Within PET-MAD-S 1.6 (machine-learned potential), Ti$_4$AlInN$_2$ (space group P$\bar{6}$m2) (1/1 SL) is found to have a volume of 13.8 Å³/atom.
CoNiCu$_2$Al$_4$ (space group P4/mmm) (2/2 SL) was studied in DFT (PBE), where its volume equals 12.6 Å³/atom.
SrScSi4 (space group I-4m2) was studied in DFT (PBEsol), where its volume equals 19.6 Å³/atom.
Within r2SCAN+D3(BJ), Cs$_2$AgAuO$_2$ (space group Amm2) (2/2 SL) is found to have a volume of 29.5 Å³/atom.
ZrSnS4 (space group C2/m) was studied in PBE+D3(BJ), where its volume equals 22.4 Å³/atom.
calcite-type CdCO$_3$ was studied in DFT (PBEsol), where its volume equals 11.5 Å³/atom. Measurements on it find a volume of 11.39 Å³/atom (diffraction).
Mg$_2$TeSe (space group P4/nmm) (2/2 SL) was studied in SevenNet-l3i5 (machine-learned potential), where its volume equals 23.8 Å³/atom.
NaLiNb$_2$O$_6$ (space group R3) (1/1 SL) was studied in vdW-DF-C09, where its volume equals 11.4 Å³/atom.
Within DFT (PBEsol), fcc La is found to have a volume of 34.1 Å³/atom. In the lab, it shows a volume of 37.30 Å³/atom (diffraction).
Within DFT-LDA, In$_2$Ga$_2$Sb$_3$As (space group Pm) (2/2 SL) is found to have a volume of 29.3 Å³/atom.
Ag (space group C2/m) was studied in DFT (PBEsol), where its volume equals 16.6 Å³/atom. Measurements on Ag (Fm-3m) find a volume of 16.87 Å³/atom (diffraction).
cubic AlLaO$_3$ (space group Pm$\bar{3}$m) was studied in DFT (r2SCAN), where its volume equals 10.9 Å³/atom. In the lab, AlLaO3 (Pm-3m) shows a volume of 11.11 Å³/atom (diffraction).